Calculated properties

crystal & space group & system & measured & method & remark & result \\
\hline
tetragonal AcAgPH & #129 & +2.4% shear strain between [100] and [001] & - & DFT (r2SCAN) & - & min. optical phonon freq. at Γ (imag. as negative) 62.25 cm⁻¹ \\
ScGaN2 & P2/m & +2.4% biaxial strain in the (100) plane & - & PET-OMAD-S (machine-learned potential) & - & volume 10.7 Å³ per atom \\
full-Heusler Fe2TiSi & - & - & Fe2TiSi (Fm-3m): a = 5.72 Å (film, X-ray diffraction) & DFT (r2SCAN) & - & a-axis lattice constant 5.645 Å; D_calc 6.930 g/cc; mean NN distance 2.444 Å \\
rhombohedral ordered Ba2AsBr0.5I0.5 & #166 & - & - & DFT-PBEsol & - & G_Hill 15.09 GPa; VRH-averaged elastic modulus E 38.23 GPa; C11 51.35 GPa; C12 16.52 GPa; C13 19.07 GPa \\
tetragonal TiGeO4 & #119 & -3.6% biaxial strain in the (110) plane & - & HISS & without LO-TO splitting & highest optical phonon frequency at Γ 820 cm⁻¹ \\
cubic RhCr2 & #227 & - & - & HISS & without LO-TO splitting & highest optical phonon frequency at Γ 312 cm⁻¹ \\
rhombohedral Cu2Ti2C & #166 & - & - & DFT-PBEsol & - & heat of formation -0.32 eV/atom \\
hexagonal Ga2PdPtTi2 & #187 & at 12 GPa & - & DFT (LDA) & - & density of states within about 0.2 eV of the Fermi energy 0.567 states/eV per atom \\